DFT results

Calculations on the Hf-Ru-Zn compound Hf₄Ru₅Zn in P4/mmm (10 GPa) with r2SCAN+SOC yield a theoretical band gap Eg of 0.00 eV.
With DFT (PBEsol), we obtain for the Np-Pt compound NpPt in Cmcm (+1% biaxial strain parallel to (001)) a theoretical band gap Eg of 0.00 eV.
Calculations on Al₄CF₆O in R3m with HSEsol yield a theoretical band gap Eg of 3.50 eV.
Calculations on Ba₂LaO₆Sb in Fm3̄m (in the unit cell of Ba₂DySbO₆) with DFT (r2SCAN) yield a theoretical band gap Eg of 5.09 eV.
With TPSSh, we obtain for Al₂Rb₂SSe₃ in Pm a theoretical band gap Eg of 3.85 eV.
Calculations on C₁₆H₁₁ClO in P1 (+1% biaxial strain parallel to (001)) with DFT (LDA) yield a theoretical band gap Eg of 2.12 eV.
In experiments on unstrained WO3 (P21/c), the band gap is 2.7 eV (indirect). Calculations on the tungsten oxide WO₃ in P4̄2₁m (+1% biaxial strain parallel to (110)) with hybrid DFT (HSE06) yield a theoretical band gap Eg of 2.41 eV.
With DD-r2SCANH, we obtain for the strontium magnesium telluride Sr₂MgTe₃ in P3̄m1 (P3̄m1 atomic arrangement with 17% mixed pairs) a theoretical band gap Eg of 2.35 eV.
Experimentally, CrB (orthorhombic, Bf type, Cmcm) has a band gap of 0 eV (metallic, no gap). Calculations on the chromium boride CrB in P6₃/mmc with MS0 yield a theoretical band gap Eg of 0.00 eV.
Calculations on the vanadium platinum silicide VPt₄Si₅ in P3m1 (+0.8% biaxial strain parallel to (0001)) with r2SCAN+SOC yield a theoretical band gap Eg of 0.00 eV.
Experiment gives CuPS3 (P42/mnm) a band gap of 2.2 eV (298 K, UV-vis diffuse reflectance). Calculations on CuPS3 in P-1 with hybrid DFT (HSE06) yield a theoretical band gap Eg of 0.00 eV.
With HSEsol, we obtain for Sn9Si7 in P3m1 (at 4 GPa) a theoretical band gap Eg of 0.00 eV.
With r2SCAN-L, we obtain for the indium palladium telluride InPd₆Te in P4/mmm a theoretical band gap Eg of 0.00 eV.
Calculations on the Fe-Ni compound Fe₅Ni₂ in C2/m with PBEsol+SOC yield a theoretical band gap Eg of 0.00 eV.
With hybrid DFT (HSE06), we obtain for the tantalum molybdenum chromium carbide TaMoCr₂C₂ in Pm a theoretical band gap Eg of 0.00 eV.
With HSE06+D3(BJ), we obtain for C₁₂H₈N₄O₂ in C2/m a theoretical band gap Eg of 2.15 eV.